DFT results

GaAlN$_2$ in P3m1, ordered P3m1 structure with 25% unlike-atom pairs by HSE -> computed energy band gap 3.9 eV
In$_2$Ga$_3$Al$_3$N$_8$ in Pm, (100)-plane biaxial strain: +0.5% by GGA-PBEsol -> volume 12 A^3/atom
HfSe$_2$ in P$\bar{3}$m1, external pressure of 2 GPa by rev-vdW-DF2 -> volume 24 A^3/atom
WMoS$_2$Se$_2$ in Pm, (001)-plane biaxial strain: +3% by rev-vdW-DF2 -> elastic strain energy 24.59 meV per atom, mean biaxial stress (tension positive) 6.640 GPa
orthorhombic Bi$_2$SiO$_5$ in Cmc2$_1$, shear strain of +3.6% between the [001] and [100] directions by PBE+D3(BJ) -> computed energy band gap 2.7 eV
manganese silver nitride Mn3AgN in P-4m2 by HSE -> largest single-site spin moment (m$_{max}$) 3.990 Bohr magnetons [measured: Mn3AgN (Pm-3m): ordered moment = 3.1 μB (powder, for Mn, 4.2 K, neutron diffraction)]
GaAl3B2P6 in Cm, -1.5% biaxial strain in the (100) plane by GGA-PBE -> unit-cell edge length a 13.81 Å, cell parameter along the b axis 3.559 Å, c 8.633 Å, D$_{calc}$ 2.895 g/cm^3, average nearest-neighbor distance 2.140 Å, minimum first-shell distance around P 1.986 Å
Sn4S7Se in R3m by PET-OMAD-S+D3(BJ) (machine-learned potential) -> C44 26.80 GPa, Poisson's ratio from the Hill-averaged bulk and shear moduli 0.226, longitudinal sound velocity v$_l$ (polycrystalline) 4.089 km s⁻¹, transverse acoustic velocity v$_T$ in polycrystalline form 2.434 km s⁻¹, θ$_D$ from elastic constants 285.9 K
AuAg3In4 in P3m1, +0.8% uniaxial strain along [0001] by CHGNet 0.3.0 (machine-learned potential) -> volume 22 A^3/atom
cubic Li$_3$Bi by GGA-PBE -> enthalpy of formation -0.5 eV/atom [measured: formation enthalpy = -232.3 kJ/mol]
Fe$_4$CoB$_2$As in I4/mcm by GGA-PBE -> magnetization M 0.9 Bohr magnetons per atom
TiSiO$_4$ in P2 by HSE -> computed energy band gap 5.8 eV
BaSrAsI in R3m by GGA-PBE (remark: doubtful) -> hole effective mass m$_h$* harmonically averaged over directions 0.711 m0
CoNiGeSi in Pmc2$_1$ by GGA-PBEsol -> maximum distance from Ni to its first-shell neighbors 2.752 Å
Sn$_3$SiC$_4$ in P$\bar{4}$3m, (001)-plane biaxial strain: +1.6% by GW (G0W0 from PBE) -> computed E$_g$ (direct) 2.124 eV
AuCl, freestanding sheet, biaxial strain ε$_∥$ = -0.5% by PBE+D3 -> valence band maximum below the vacuum level 5.7 eV